{"formula": "AlGa2Sb3", "sg": "P3m1, trigonal", "xc": "DFT-r2SCAN", "computed band gap [eV]": 0.72}
{"formula": "O8ScSi2Ta", "sg": "I-4m2, tetragonal", "xc": "SevenNet-l3i5 (machine-learned potential)", "remark": "without LO-TO splitting", "highest-frequency Γ mode without LO–TO splitting [cm⁻¹]": 1008}
{"formula": "PbSi3CGe3", "sg": "Pmm2", "xc": "DFT-PBEsol", "volume [Å³ per atom]": 20.2}
{"formula": "SnC3O8", "sg": "C2", "xc": "DFT-PBE", "volume [Å³ per atom]": 9.9}
{"formula": "AgPt3", "sg": "Cmmm, orthorhombic", "xc": "DFT-r2SCAN", "remark": "doubtful", "Fermi velocity averaged over the Fermi surface [10⁵ m/s]": 5.067}
{"formula": "GaAl2BN4", "sg": "Pm", "xc": "DFT-PBEsol", "volume [Å³ per atom]": 9.5}
{"formula": "Cd3O10S3", "sg": "P2_1, monoclinic", "xc": "DFT-PBEsol", "average distance from the S site to its first coordination shell [Å]": 1.532}
{"formula": "B3 AlP", "case": "under biaxial strain of +1.6% in the (111) plane", "xc": "GLLB-SC", "harmonic mean of the directional hole effective masses [mₑ]": 0.393}
{"formula": "N4Sn3", "sg": "P31c, trigonal", "experiment": "N4Sn3 (γ, spinel, Fd-3m): bulk modulus 149 GPa (equation of state)", "xc": "PET-OMat-S (machine-learned potential)", "K0 [GPa]": 122}
{"formula": "Se5V2", "sg": "Pbam, orthorhombic", "xc": "DFT-PBEsol", "ρ_calc [g/cm³]": 5.234, "nearest-neighbor distance averaged over all atoms [Å]": 2.348, "length of lattice vector a [Å]": 7.002, "unit-cell edge length b [Å]": 9.084, "length of lattice vector c [Å]": 4.955, "shortest V nearest-neighbor distance [Å]": 2.274}
{"formula": "wurtzite AlN", "sg": "P6_3mc, hexagonal", "case": "+2.4% uniaxial strain parallel to [11-20]", "experiment": "unstrained AlN (wurtzite, P63mc): band gap 6.2 eV (300 K, direct)", "xc": "GW (G₀W₀@LDA)", "computed band gap [eV]": 5.65}
{"formula": "HgSeSnTe", "sg": "P4/mmm, tetragonal", "xc": "PET-MAD-S 1.6 (machine-learned potential)", "shear modulus (VRH average) [GPa]": 21.62, "VRH Young's modulus [GPa]": 56.74, "elastic stiffness c11 [GPa]": 93.75, "elastic stiffness c12 [GPa]": 49.59, "elastic stiffness c13 [GPa]": 26.29, "elastic stiffness c33 [GPa]": 72.25}
{"formula": "beta-CrPO4", "sg": "Cmcm", "xc": "PBE+U", "magnetic moment [μB per atom]": 0.00}
{"formula": "NTa", "sg": "P-6m2, hexagonal", "experiment": "volume 10.78 Å³/atom (diffraction)", "xc": "DFT (LDA)", "volume [Å³ per atom]": 10.4}
{"formula": "MoSe6Te2W3", "sg": "P3m1, trigonal", "case": "under biaxial strain of +1.5% in the (0001) plane", "xc": "rev-vdW-DF2", "remark": "doubtful", "CBM effective mass [mₑ]": 0.59}
{"formula": "HfSe8Sn2Zr", "case": "freestanding sheet", "xc": "WC", "ionisation energy [eV]": 5.98}
{"formula": "InAl7N8", "sg": "Cmmm", "xc": "DFT-PBEsol", "remark": "doubtful", "CBM effective mass [mₑ]": 0.39}
{"formula": "KLiMn3O6", "sg": "C2, monoclinic", "case": "external pressure of 8 GPa", "xc": "PBE+U", "largest on-site spin moment [μB]": 3.770}
{"formula": "ScTaP2", "sg": "P-6m2", "case": "P-6m2 order with 5% unlike pairs", "xc": "DFT-PBEsol", "density of electronic states g(E) within roughly 0.4 eV on either side of the Fermi level [states/eV per atom]": 0.404, "energy measured from that of the P-6m2 ordering with an unlike-pair fraction of 30% [meV/atom]": 67.09}
{"formula": "Ga3ScO6", "sg": "R3", "case": "on the lattice of Ga3AlO6", "xc": "DFT-r2SCAN", "computed Eg (direct) [eV]": 5.163}
{"formula": "S3SiZn", "case": "freestanding sheet", "xc": "DFT-PBEsol", "nearest-neighbor distance averaged over all atoms [Å]": 2.296, "thickness between the outermost atoms [Å]": 5.860, "length of lattice vector a [Å]": 3.439, "average distance from the S site to its first coordination shell [Å]": 2.500}
{"formula": "HfS4Sn", "sg": "P-3m1, trigonal", "case": "under biaxial strain of -1.2% in the (0001) plane", "xc": "DFT (LDA)", "computed band gap [eV]": 0.66}
{"formula": "Bi2MnTe4", "case": "freestanding sheet, under an in-plane biaxial strain of +3%", "xc": "DFT-PBEsol", "magnetic moment [μB per atom]": 0.71}
{"formula": "RhRu2", "sg": "C2/c, monoclinic", "xc": "DFT-r2SCAN", "density of electronic states g(E) within roughly 0.2 eV on either side of the Fermi level [states/eV per atom]": 0.893}